Pt₆FeMn (space group P4/mmm) (ε_[110] = +1.5%, uniaxial) was studied in PBEsol, where its magnetic moment equals 1.1 μB per atom.

Within PBE, CeVO4 (space group I41/amd) (-1.6% biaxial strain in the (100) plane) is found to have a magnetic moment of 0.2 μB per atom.

Within LDA, Fe2CoNi (space group P4/mmm) (-2.25% uniaxial strain along [100], other dimensions held) is found to have a magnetic moment of 1.6 μB per atom.

Within WC, MnRu (space group Cmmm) (remark: not the ground state) is found to have a magnetic moment of 1.5 μB per atom.

RuZrSr₂O₆ (space group I4/m) (under 1.5 GPa pressure) was studied in PBE, where its magnetic moment equals 0.2 μB per atom.

HfRu3 (space group Pm-3m) was studied in LDA (remark: doubtful), where its magnetic moment equals 0.0 μB per atom.

Within LDA, VSeTe (space group P6̄m2) (P6̄m2 ordered phase, 30% dissimilar pairs) is found to have a magnetic moment of 0.1 μB per atom.

Experiment gives LaTiO3 (phase not stated) at ambient pressure a saturation moment per atom of 0.0014 μB (4.2 K, weak ferromagnet). Within PBEsol+U, lanthanum titanium trioxide (space group P3̄m1) (under 10 GPa pressure) is found to have a magnetic moment of 0.2 μB per atom.

Within PBEsol, Pt5Co4Pd (space group P4/m) is found to have a magnetic moment of 1.0 μB per atom.

Within PBEsol, NiCo₄Hf₅ (space group P4/mmm) is found to have a magnetic moment of 0.0 μB per atom.

As measured, MnB (Pnma) has a saturation moment per atom of 0.96 μB. Within PBE, β-manganese monoboride is found to have a magnetic moment of 0.9 μB per atom.

PdFe₂Ru (space group P4/mmm) (-0.8% isotropic strain within the (001) plane) was studied in PBE (remark: doubtful), where its magnetic moment equals 0.0 μB per atom.

Co₄MgO₈ (space group R3m) was studied in PBEsol, where its magnetic moment equals 0.5 μB per atom.

In experiments on NiTiO3 (R-3), the saturation moment per atom is 0.446 μB (in a saturating field, 1.5 K, pulsed-field magnetisation). NiTiO3 (space group R3c) was studied in vdW-DF-C09, where its magnetic moment equals 0.0 μB per atom.

As measured, unstrained PdCo (phase not stated) has a saturation moment per atom of 1.16 μB. Within PBE, PdCo (space group R3̄m) (+0.75% isotropic strain within the (101̄0) plane) is found to have a magnetic moment of 1.1 μB per atom.

A two-dimensional structure of CoCr₃S₄Br₄ (uniaxial strain of +2.4% parallel to the shortest primitive vector, no Poisson relaxation) was studied in HSE06, where its magnetic moment equals 0.8 μB per atom.

Within PBE, CuFeB (space group Fdd2) is found to have a magnetic moment of 0.2 μB per atom.

Within r²SCAN, Mn₂Rb₆O₇ (space group P2₁/c) is found to have a magnetic moment of 0.0 μB per atom.

RhVCd₃O₆ (space group P1̄) was studied in PBE+U, where its magnetic moment equals 0.2 μB per atom.

RuAlBi₂O₆ (space group R3) was studied in PBE, where its magnetic moment equals 0.1 μB per atom.

FeLaO₂S (space group P4/mmm) was studied in PBE, where its magnetic moment equals 0.6 μB per atom.

VNb₂N₃ (space group Immm) was studied in rSCAN, where its magnetic moment equals 0.3 μB per atom.

Pd₃Co₁₁ (space group P3m1) (+2.4% isotropic strain within the (0001) plane) was studied in PBEsol, where its magnetic moment equals 1.4 μB per atom.

AlVO₃ (space group Pnma) was studied in PBEsol, where its magnetic moment equals 0.4 μB per atom.

Within PBEsol, Fe2PtNi (space group Pmm2) (-1.5% biaxial strain in the (010) plane, other dimensions held) is found to have a magnetic moment of 1.5 μB per atom.

CoZnTe2 (space group P-4m2) (-1.5% biaxial strain in the (001) plane) was studied in PBEsol, where its magnetic moment equals 0.0 μB per atom.

Within PBEsol, Ru₂Ba₃O₇ (space group I4/mmm) (ε_[001] = +2%, uniaxial) (remark: doubtful) is found to have a magnetic moment of 0.2 μB per atom.

Sr2HfRuO6 (space group I4/m) (on the lattice of Sr2TiRuO6) was studied in r²SCAN, where its magnetic moment equals 0.2 μB per atom.

Within revPBE, Pd₂EuGe₂ (space group P4/nmm) is found to have a magnetic moment of 1.4 μB per atom.

Sr₂GeMnO₆ (space group P3̄m1) (under 3 GPa pressure) was studied in PBEsol0 (remark: not the ground state), where its magnetic moment equals 0.3 μB per atom.

Within RPBE, Ni₃Rh₄Fe₇ (space group Pm) (using the Fe₇Co₄Ni₃ cell parameters) is found to have a magnetic moment of 1.3 μB per atom.

Within vdW-DF-cx, alpha-VSr₂O₄ (space group I4/mmm) (+0.75% isotropic strain within the (110) plane) is found to have a magnetic moment of 0.1 μB per atom.